Simulation summary

Ti<sub>4</sub>GaC<sub>2</sub>P (P-6m2) / r²SCAN / CIE 1976 lightness: 75 / CIE a*: 0.00 / CIELAB b* (+ yellow, − blue): 1 / CIELAB chroma C*: 1
YScMn<sub>2</sub>Si<sub>2</sub>C (Cm) / r²SCAN / electric field gradient V<sub>zz</sub> at C: -2.32 ×10²¹ V/m² / EFG asymmetry (C): 0.26
C<sub>9</sub>H<sub>4</sub>Cl<sub>3</sub>IO (P-1) / r2SCAN+rVV10 / elastic stiffness C45: 1.2 GPa / elastic stiffness C46: -3.6 GPa / elastic stiffness C56: -0.8 GPa
C<sub>13</sub>H<sub>13</sub>N<sub>3</sub>O<sub>4</sub> (P2<sub>1</sub>) / r2SCAN+rVV10 / d<sub>NN</sub>(H–N): 1.01 Å / d<sub>NN</sub>(C–H): 1.08 Å / d<sub>NN</sub>(O–N): 1.23 Å / d<sub>NN</sub>(C–O): 1.26 Å / d<sub>NN</sub>(C–N): 1.37 Å / distance between nearest carbon atoms: 1.38 Å
BiSF (P63mc) / r²SCAN / linear pressure coefficient of E<sub>g</sub>: 15.7 meV/GPa / computed volume deformation potential of the band gap a<sub>V</sub>: -0.66 eV / computed direct-gap volume deformation potential a<sub>V</sub>: 1.53 eV / bulk modulus: 42.5 GPa
GaSF (P3m1) / r2SCAN+rVV10 / energy separation ΔE to the next valence band: 0.00 eV
PbYInBr<sub>6</sub> (P-31c) / r2SCAN+rVV10 / electron effective mass m*: 1.80 m_0
C<sub>9</sub>H<sub>14</sub>N<sub>4</sub>O (P-1) / r2SCAN+rVV10 / avg. Bader vol. (C): 7.2 Å³ / avg. Bader vol. (H): 5.8 Å³ / avg. Bader vol. (O): 13.2 Å³ / avg. Bader vol. (N): 14.6 Å³
Y4Rh7Sn6 (Im-3m) / r²SCAN / compression modulus: 127 GPa
C<sub>6</sub>H<sub>2</sub>Cl<sub>3</sub>OTl (C2/c) / r2SCAN+rVV10 / compression modulus: 15 GPa
Pd<sub>3</sub>Sn (Pmmn) / r²SCAN / CIE 1976 lightness: 80 / CIE a*: 1 / CIELAB b* (+ yellow, − blue): 4 / CIELAB chroma C*: 4
ScCu<sub>6</sub>Ga<sub>6</sub> (Immm) / r²SCAN / average volume per atom: 14 A^3/atom
AcCoAsO<sub>6</sub> (C2) / r2SCAN+U shifted to the HSE06 gap / RI at 589 nm (18° from the c axis): 2.16 / principal refractive index at 589 nm (19° from a): 2.32 / refractive index for 589 nm light polarised parallel to the b-axis: 2.35
NaSbTe<sub>2</sub> (R-3m) / HSE06 / computed energy gap: 1.2 eV; vs observed: NaSbTe2 (alloy, Fm-3m): band gap = 0.47 eV
SrAl<sub>4</sub>O<sub>7</sub> (strontium dialuminate) (C2/c) / r2SCAN shifted to the HSE06 gap / n<sub>∞</sub>: 1.60 / ε<sub>∞</sub>: 2.56 / real part of the complex refractive index at 589 nm: 1.61 / long-wavelength refractive-index anisotropy: 0.020 / birefringence Δn at 589 nm: 0.020 / reciprocal dispersive power: 65; vs observed: refractive index = 1.64 (at 589 nm, greatest principal value)
C<sub>6</sub>H<sub>11</sub>Cl<sub>13</sub>N<sub>2</sub>Zn<sub>6</sub> (C2) / r2SCAN+rVV10 / elastic stiffness C44: 5.2 GPa / elastic stiffness C55: 5.6 GPa / elastic stiffness C66: 5.6 GPa / elastic stiffness C15: 2.4 GPa / elastic stiffness C25: -2.5 GPa / elastic stiffness C35: -0.4 GPa
Sr<sub>3</sub>Au<sub>4</sub>P<sub>2</sub> (C2/m) / r²SCAN / PDOS(E<sub>F</sub>) of strontium 4d orbitals per eV per atom of Sr: 0.15 / PDOS(E<sub>F</sub>) of gold 5d orbitals per eV per atom of Au: 0.048 / PDOS(E<sub>F</sub>) of phosphorus 3p orbitals per eV per atom of P: 0.20
Nb3S4 (C2/m) / r²SCAN / enthalpy of formation: -1.3 eV atom⁻¹
LaScRuO<sub>6</sub> (P312) / HSE06 / computed energy gap: 0.4 eV
Ti2Ni3Al (Cmmm) / r²SCAN / imaginary part of the dielectric constant due to interband transitions at 0.5 eV: 83 / imaginary part of the dielectric constant due to interband transitions at 0.75 eV: 39 / imaginary part of the dielectric constant due to interband transitions at 1 eV: 30 / imaginary part of the dielectric constant due to interband transitions at 1.25 eV: 18 / imaginary part of the dielectric constant due to interband transitions at 1.5 eV: 15 / imaginary part of the dielectric constant due to interband transitions at 2 eV: 12
Ni<sub>8</sub>Pt<sub>2</sub>Si (C2/m) / r²SCAN / N(E<sub>F</sub>) including spin-orbit coupling: 0.96 per eV per atom / cohesive energy E<sub>c</sub> including the spin-orbit interaction: 4.86 eV atom⁻¹
Sc<sub>7</sub>P<sub>3</sub> (P6<sub>3</sub>mc) / r²SCAN / μ<sub>0M</sub>: 0.065 T / spin polarisation P(E<sub>F</sub>): -28 %
C<sub>8</sub>H<sub>15</sub>N<sub>3</sub>S (P-1) / r²SCAN / r2SCAN-calculated gap in the absence of spin-orbit effects: 3.30 eV
Mn<sub>3</sub>AlC (Pm-3m) / r²SCAN / d<sub>NN</sub>(Mn–C): 1.98 Å / d<sub>NN</sub>(Mn–Al): 2.80 Å
GdSBr (P2<sub>1</sub>/c) / r2SCAN+rVV10 / Bader partial charge averaged over Gd sites: 1.97 e / Bader partial charge averaged over S sites: -1.25 e / Bader partial charge averaged over Br sites: -0.72 e
Ti<sub>5</sub>ON<sub>4</sub> (Immm) / r²SCAN / average volume per atom: 10 A^3/atom
ZrPd (Cmcm) / r²SCAN / avg. Bader vol. (Zr): 14.6 Å³ / avg. Bader vol. (Pd): 23.4 Å³
Ga<sub>2</sub>BiAs (P-4m2) / r2SCAN+rVV10 / absolute value of the nuclear quadrupole coupling constant of bismuth: 74.2 MHz / highest Bi NQR frequency: 12.4 MHz / electric field gradient V<sub>zz</sub> at As: -2.70 ×10²¹ V/m² / EFG asymmetry (As): 0.00 / absolute value of the nuclear quadrupole coupling constant of arsenic: 20.3 MHz / highest As NQR frequency: 10.2 MHz
C11H11F5O3S (P-1) / r2SCAN+rVV10 / electron effective mass m*: 20.00 m_0
RbRe2O2F9 (P2/c) / r2SCAN+rVV10 / absolute value of the nuclear quadrupole coupling constant of rhenium: 1741 MHz / highest Re NQR frequency: 521 MHz / electric field gradient V<sub>zz</sub> at O: -4.85 ×10²¹ V/m² / EFG asymmetry (O): 0.08 / absolute value of the nuclear quadrupole coupling constant of oxygen: 3.00 MHz / highest O NQR frequency: 0.899 MHz
MgHf<sub>2</sub>Ti (P4/mmm) / r²SCAN / Hf 5d PDOS per atom integrated over occupied states: 3.3 / occupied Hf 5d band center relative to the Fermi level: -1.40 eV / Ti 3d PDOS per atom integrated over occupied states: 2.8 / occupied Ti 3d band center relative to the Fermi level: -1.32 eV
Tl<sub>2</sub>PaWO<sub>6</sub> (Fm-3m) / HSE06 / magnitude of the largest W magnetic moment within atomic spheres: 0.38 Bohr magnetons / magnitude of the largest Pa magnetic moment within atomic spheres: 0.16 Bohr magnetons